First-principles data

- tetragonal AgSnF6 (silver tin fluoride) (I4/mmm): DFT-r2SCAN theoretical density 3.88 g/cm^3, cohesive energy of the solid 3.57 eV per atom
- tetragonal MnRu4Si3 (manganese ruthenium silicide) (P4/mmm): DFT-PBE ferromagnetic stabilization energy relative to the lowest competing magnetic order -63 meV per magnetic atom
- tetragonal U-Ru-Pt compound URu2Pt (P4/mmm): DFT-r2SCAN calculated band gap 0.00 eV
- tetragonal Y2Cr2O7 (yttrium chromium oxide) (I41/a): DFT-HSE06 net magnetic moment μ 0.36 Bohr magnetons per atom
- orthorhombic MoPtSi (molybdenum platinum silicide) (Pnma): DFT-r2SCAN heat of formation -0.50 eV per atom
- orthorhombic TiNiGe (titanium nickel germanide) (Pnma): DFT-PBE heat of formation -0.68 eV per atom
- orthorhombic MgMn3Te4 (magnesium manganese telluride) (Pmma): r2SCAN+rVV10 largest altermagnetic band splitting 0.30 eV, mean altermagnetic spin-splitting energy ⟨ΔE⟩ 0.042 eV, energy by which the lowest altermagnetic ordering is favored over its best non-AM competitor -0.2 meV per magnetic atom
- cubic PbI2 (plumbous iodide) (Fm-3m): DFT-PBE theoretical density 6.06 g/cm^3, energy above the lowest-energy combination of other phases 121 meV/atom, cohesive energy of the solid 2.41 eV per atom [observed: PbI2 (P-3m1): cohesive energy 2.02 eV per atom (heats of formation); PbI2 (hexagonal (brucite type), P-3m1): density 6.16 g/cm³]
- cubic Rh2VGe (rhodium vanadium germanide) (Fm-3m): DFT-r2SCAN heat of formation -0.44 eV per atom
- hexagonal Sr-Ir-Sn compound SrIrSn (P-62m): DFT-r2SCAN heat of formation -0.48 eV per atom
- Sr6Sn2OF (Fm-3m): DFT-r2SCAN net magnetic moment μ 0.00 Bohr magnetons per atom
- rock-salt scandium(III) nitride: DFT-r2SCAN calculated Eg^dir 1.29 eV [observed: smallest direct gap 2.1 eV (rock-salt)]
- monoclinic AcSnN (actinium tin nitride) (C2/m): r2SCAN+rVV10 net magnetic moment μ 0.00 Bohr magnetons per atom
- monoclinic TlSbTeSe (P21/m): DFT-HSE06 calculated Eg^dir 1.10 eV
- cubic Ti-Au-Al compound TiAuAl (F-43m): DFT-HSE06 calculated band gap 1.06 eV
- cubic Cu4TiSe4 (copper titanium selenide) (P-43m): DFT-PBE theoretical density 5.65 g/cm^3, cohesive energy of the solid 3.80 eV per atom
- AgCd (Fd-3m): DFT-r2SCAN mean atomic volume 18.8 Å³/atom [observed: AgCd (Pm-3m): volume 18.46 Å³/atom (diffraction)]
- hexagonal Ti5Si3 (pentatitanium trisilicide) (P63/mcm): the RPA on formation and cohesion (on PBEsol's orbitals) RPA cohesive energy 5.10 eV per atom
- monoclinic TlCo2AlO6 (thallium cobalt aluminum oxide) (C2/m): DFT-HSE06 bulk modulus calculated with the HSE06 hybrid functional 150 GPa, shear modulus (HSE06) 76 GPa, E (HSE06) 195 GPa
- triclinic LiCo2CrO4 (lithium cobalt chromium oxide) (P-1): r2SCAN+U mean atomic volume 9.2 Å³/atom
- hexagonal URuGe (uranium ruthenium germanide) (P-62m): DFT-r2SCAN theoretical density 12.37 g/cm^3, energy above the lowest-energy combination of other phases 13 meV/atom, cohesive energy of the solid 5.76 eV per atom, Fermi-level density of states 0.48 per eV per atom
- cubic V-Pt compound VPt3 (Pm-3m): r2SCAN+rVV10 net magnetic moment μ 0.34 Bohr magnetons per atom [observed: saturation moment per atom 0.025 μB (4.2 K, high-field magnetization to 150 kOe)]
- tetragonal Sc-Pt-In compound Sc2PtIn (P4/mmm): DFT-r2SCAN theoretical density 8.23 g/cm^3, cohesive energy of the solid 4.96 eV per atom, Fermi-level density of states 0.694 per eV per atom
- wolframite-type magnesium wolframate (P2/c): r2SCAN+U net magnetic moment μ 0.00 Bohr magnetons per atom